First-principles data

MS-B86bl gives Sn2SeO5 [P-421c] a theoretical band gap of 3.19 eV.
r2SCAN predicts that NbCrTi₄Si₂C₈ [Pm] has a density of states within about 0.4 eV of the Fermi level of 0.209 states/eV per atom and a spin polarisation near the Fermi level of 29.46 %.
EAM (force field) gives FePt₂Ni [P2/m] a shear modulus (Hill average) of 54.93 GPa, a Young's modulus (Hill average) of 151.5 GPa, a Poisson's ratio (Hill average) of 0.379, a longitudinal speed of sound in a polycrystal of 4.124 km/s, a transverse speed of sound in a polycrystal of 1.821 km/s and an elastic Debye temperature of 262.6 K.
PET-OMAD-S (machine-learned potential) predicts that BaPdGa6 [P4/mmm] (+2% biaxial strain in the (001) plane, other dimensions held) has an energy relative to the unstrained cell of 6.801 meV/atom and a mean in-plane stress, positive in tension of 2.631 GPa.
r2SCAN predicts that Ba₂PtHgN [P4/mmm] has a density of states within about 0.2 eV of the Fermi level of 0.676 states/eV per atom.
HSE06+D3 predicts that C10H14MgN4O8 [P-1] (-0.75% biaxial strain in the (001) plane) has a theoretical band gap of 4.81 eV.
PBEsol gives MoNi3Ge2Si2 [Amm2] a volume of 12.8 Å³/atom.
r2SCAN predicts that WPt₆Ga [P4/mmm] has a volume of 15.2 Å³/atom.
LDA gives CdHfN2 [P3m1] an elastic Debye temperature of 358.4 K.
MACE-MPA-0 (machine-learned potential) gives Ni₈Si [I4/mmm] an elastic constant C44 of 126.2 GPa, a Poisson's ratio (Hill average) of 0.323, a longitudinal speed of sound in a polycrystal of 6.144 km/s, a transverse speed of sound in a polycrystal of 3.143 km/s and an elastic Debye temperature of 473.8 K.
LDA gives α-nitrogen [Pa-3] (pressurized to 0.5 GPa) (remark: doubtful: the result may owe much to the strain of another method's geometry) a theoretical band gap of 6.97 eV. When N2 (Pa-3) is measured, the optical gap is 8.5 eV (film, 6 K, VUV absorption).
HSE06+D3(BJ) predicts that BiZnPTe [R-3m] (lattice parameters set to YZnPTe values) has a theoretical band gap of 0.68 eV.